* CaWO4 (I41/a), r²SCAN-relaxed geometry: PBE0 computed minimum direct band gap 6.48 eV
* defect stannite HgIn2Te4, geometry optimized at the r²SCAN+rVV10 level: r2SCAN0 computed minimum direct band gap 2.01 eV; vs experimental value: band gap = 0.9 eV (defect stannite, single crystal, 300 K, direct, E perpendicular to c, electroreflectance)
* chalcopyrite CuGaTe2: LAK computed minimum direct band gap 0.63 eV; vs experimental value: band gap = 1.23 eV (chalcopyrite)
* orthorhombic YFeO3 (Pnma): revPBE+D3 computed minimum direct band gap 0.64 eV; vs experimental value: band gap = 2.6 eV (n-type electrode)
* CrOCl (Pmmn): r2SCANh computed minimum direct band gap 3.06 eV; vs experimental value: band gap = 2.8 eV (bulk)
* rhombohedral Sb2Te3 (R-3m), on the r2SCAN+rVV10 structure: evGW0 computed minimum direct band gap 0.46 eV
* chernovite (YAsO4), r²SCAN-relaxed geometry: HSE06 with spin-orbit coupling computed minimum direct band gap 6.11 eV
* SnP2S6 (R3), geometry optimized at the r²SCAN+rVV10 level: PBE0 computed minimum direct band gap 3.06 eV
* Pb3(B3O7)(NO3) (Pnma): r2SCAN+rVV10 computed minimum direct band gap 3.47 eV
* NdPO4 (P21/c): rev-vdW-DF2 (remark: 4f levels left out) computed minimum direct band gap 5.82 eV
* ferroelectric Sn2P2S6: r2SCAN0 (remark: it relaxed far from the starting structure) computed minimum direct band gap 3.82 eV
* monoclinic GaTe: r2SCANh computed minimum direct band gap 1.99 eV; vs experimental value: band gap = 1.66 eV (monoclinic layered, photoluminescence)
* SrSeO4 (P21/c), on the r2SCAN structure: GLLB-SC computed minimum direct band gap 7.08 eV
* NaGe3P3 (Pmc21): r2SCAN0 computed minimum direct band gap 2.91 eV
* Eu3Sb4S9 (Pnma): HSE06 computed minimum direct band gap 0.85 eV
* BaSrTi2O6 (Fm-3m), r²SCAN-relaxed geometry: HSE06 with spin-orbit coupling computed minimum direct band gap 3.26 eV; vs experimental value: BaSrTi2O6 (alloy, Pm-3m): smallest direct gap = 3.96 eV (film, optical transmittance)